We ran DFT-PBEsol on the Co₂ZrSi₂ (1 0 0) surface (I4/mmm) (3.7 Å thick layer) and found that its work function φ is 4.71 eV.

When a 2D slab of CdI2-type TiTe₂ (1 monolayer) is calculated with DFT-PBE, the work function φ is 4.74 eV. In the lab, TiTe2 (1T-CdI2 type, P-3m1) shows a work function of 5.5 eV ((001) face, very-low-energy electron diffraction).

When the ordered Ta₀.₅Nb₀.₅P (0 1 0) surface (Imm2) (6.7 Å thick layer) is calculated with DFT-PBE, the work function φ is 4.80 eV.

When a (100) film of CoGe (about 11 Å thick) is calculated with DFT-r2SCAN, the work function φ is 4.52 eV.